Simulation summary

Formula	Symmetry	Case	Functional	Average volume per atom [Å^3/atom]	expt.
SnWO5	Cc	under 4 GPa pressure	DFT-r2SCAN	11.7	-
CsRbZrF6	P-3m1	-	DFT-r2SCAN	18.4	-
Ba2SrTi3O9	Cmmm	-1.2% uniaxial strain along [100]	DFT-PBE	12.6	-
GeBiSbTe4	C2/m	(001) in-plane biaxial strain of -2%	DFT-PBE	30.8	-
CuSnO3	R32	under 5 GPa pressure	PET-OMat-S (machine-learned potential)	11.4	-
GeSi2N4	P21/m	(001) in-plane biaxial strain of -1.6%	DFT-PBE	11.0	-
KGaF4	I-4m2	-	PET-MAD-S 1.6 (machine-learned potential)	15.7	KGaF4 (Pnma): volume = 14.56 Å³/atom (diffraction)
rutile TiO2	P42/mnm	+1.5% biaxial strain in the (100) plane	rigid-ion Morse (force field)	10.6	unstrained TiO2 (P42/mnm): volume = 10.40 Å³/atom (diffraction)
HfW2CN2	P3m1	at 2 GPa	DFT-r2SCAN	12.9	-
CuPt-type In0.5Ga0.5As	-	(0001) in-plane biaxial strain of +2%	PBE+D3(BJ)	26.5	-
Al3B5N8	Pm	-	PBE+D3(BJ)	10.1	-
TaSiC2	P3m1	-	PET-MAD-S 1.6 (machine-learned potential)	12.2	-
Sr6GaN5	P63/mcm	(0001) in-plane biaxial strain of +2%	SevenNet-l3i5+D3(BJ) (machine-learned potential)	21.3	unstrained Sr6GaN5 (P63/mcm): volume = 20.85 Å³/atom (173 K, diffraction)
ordered Ba0.5Sr0.5Au5	P6/mmm	+0.8% [0001] uniaxial strain	PET-MAD-S 1.6 (machine-learned potential)	21.9	-
rhombohedral perovskite LaAlO3	-	-	SevenNet-0 (machine-learned potential)	11.1	volume = 11.05 Å³/atom (diffraction)
SrZnTe2	P3m1	under 0.5 GPa pressure	PET-OMAD-S (machine-learned potential)	36.6	-